According to PBE+D3, an atomically thin sheet of monoclinic BiSbSeTe<sub>2</sub> (P2/m) (1L) has an electron affinity of 4.43 eV.
At the HSEsol level, the (001) surface of monoclinic ordered Ge<sub>0.5</sub>Si<sub>0.5</sub>O<sub>2</sub> (P2<sub>1</sub>/c) (4.7 Å thick layer) shows an electron affinity of 3.50 eV.
In the lab, the (110) surface of GaSb (F-43m) shows an electron affinity of 4.06 eV (single crystal, (110) face, photoelectric threshold minus gap). At the revPBE level, the (110) surface of GaSb (13.2 Å thick layer) shows an electron affinity of 3.95 eV.
According to PBEsol, the (0001) surface of A-type Sc<sub>2</sub>O<sub>3</sub> (5.5 Å thick layer) has an electron affinity of 3.15 eV.
As measured, SiO2 (amorphous) has an electron affinity of 0.9 eV (298 K). According to SCAN, the (110) surface of orthorhombic tridymite (SiO<sub>2</sub>) (C222<sub>1</sub>) (4.4 Å thick layer) has an electron affinity of 2.69 eV.
At the r2SCAN level, a neutral Se vacancy (site 1 of 6) in a sheet of BiSb3Se6 (20-atom cell) shows an electron affinity of 4.58 eV.
When MoTe2 (P63/mmc) is measured, the electron affinity is 4.14 eV (film, 5.6 nm, UPS valence edge combined with the Tauc gap). At the HSE06@PBE level, a sheet of 3R-MoTe2 (R3m) (1 layer) shows an electron affinity of 3.34 eV.
At the PBEsol level, the (10-10) surface of rhombohedral ordered Sc<sub>0.5</sub>In<sub>0.5</sub>N (R-3m) (3.8 Å thick layer) shows an electron affinity of 4.02 eV.
At the PBE level, the (100) surface of tetragonal ordered Sn<sub>0.5</sub>Si<sub>0.5</sub>O<sub>2</sub> (P-42<sub>1</sub>m) (9.1 Å thick layer) shows an electron affinity of 5.55 eV.
According to HSE06, a sheet of Sn3SeS5 (R3) (1 layer) (remark: doubtful) has an electron affinity of 5.06 eV.
According to PBE0@PBE, the (001) surface of β-TaNO (P2<sub>1</sub>/c) (7.7 Å thick layer) has an electron affinity of 4.18 eV.
According to PBE, a sheet of Sb4Se5S has an electron affinity of 4.95 eV.
According to revPBE, the (11-20) surface of rhombohedral CdPbSSe (R3m) (8.1 Å thick layer) has an electron affinity of 3.43 eV.
When TiO2 (rutile, P42/mnm) is measured, the electron affinity is 4 eV. At the LAK level, the (001) surface of bronze-phase TiO<sub>2</sub> (12.5 Å thick layer) shows an electron affinity of 4.16 eV.
According to PBE+D3(BJ), a sheet of As2Se3 (C2/m) (2 layers) has an electron affinity of 4.39 eV.
According to PBE+D3, the (11-20) surface of rhombohedral ordered In<sub>0.75</sub>Ga<sub>0.25</sub>P (R3m) (4.1 Å thick layer) has an electron affinity of 3.43 eV.
At the PBEsol level, the (110) surface of RbNaF2 (P4/mmm) (13.2 Å film) shows an electron affinity of 1.00 eV.
Measurements on GaSe (phase not stated) find an electron affinity of 3.35 eV. According to HSE06@PBE, an atomically thin sheet of δ-GaSe (number of layers: 2) has an electron affinity of 3.68 eV.
At the r2SCAN level, an atomically thin sheet of trigonal HfSSe (P3m1) (number of layers: 4) (remark: doubtful) shows an electron affinity of 5.17 eV.
According to r2SCAN, a sheet of TiSSe (R3m) (1 layer) has an electron affinity of 5.72 eV.
According to PW91, a film with its surfaces parallel to the (101) planes of HfO<sub>2</sub> (~9 Å thick, outermost O replaced by Se) has an electron affinity of 4.47 eV.
At the PBEsol level, the (010) surface of monoclinic Al<sub>5</sub>InP<sub>3</sub>As<sub>3</sub> (Cm) (6.0 Å thick layer) shows an electron affinity of 5.12 eV.
According to LDA, the (010) surface of β-Ga<sub>2</sub>Se<sub>3</sub> (Cc) (11.7 Å thick layer) has an electron affinity of 4.26 eV.
At the LDA level, the (100) surface of tetragonal Ga<sub>3</sub>As<sub>2</sub>Bi (I-4m2) (8.5 Å thick layer) shows an electron affinity of 4.35 eV.
According to HSE06@PBE, the (11-20) surface of trigonal MgZn<sub>3</sub>S<sub>2</sub>Se<sub>2</sub> (P3m1) (3.9 Å thick layer) has an electron affinity of 2.96 eV.
At the HSEsol level, the (010) surface of monoclinic ordered GeS<sub>0.5</sub>Se<sub>0.5</sub> (Cm) (3.8 Å thick layer) shows an electron affinity of 3.80 eV.
According to TPSS, a film with its surfaces parallel to the (001) planes of ordered Zr<sub>0.5</sub>Ti<sub>0.5</sub>O<sub>2</sub> (t<sub>film</sub> ≈ 8 Å, surface ∥ parent {001}_tet, S replacing the outermost O) has an electron affinity of 5.35 eV.
Experiment gives the (110) surface of GaP (F-43m) an electron affinity of 3.74 eV ((110) face, photoemission ionisation energy less the band gap). According to r2SCAN, the (110) surface of GaP (17.3 Å thick layer) has an electron affinity of 4.24 eV.
Experiment gives BN (cubic, F-43m) an electron affinity of -0.3 eV. According to LDA, the (110) surface of c-BN (7.6 Å thick layer) has an electron affinity of 4.48 eV.
According to PBE, the (11-20) surface of trigonal PbSiC<sub>2</sub> (P3m1) (5.1 Å thick layer) has an electron affinity of 4.24 eV.
At the r2SCAN+D3(BJ) level, an atomically thin sheet of monoclinic WMoS<sub>2</sub>Te<sub>2</sub> (Cm) (number of layers: 3) shows an electron affinity of 3.92 eV.
At the HSE06 level, the (110) surface of chalcopyrite-type ZnSnSb<sub>2</sub> (4.5 Å thick layer) shows an electron affinity of 4.15 eV.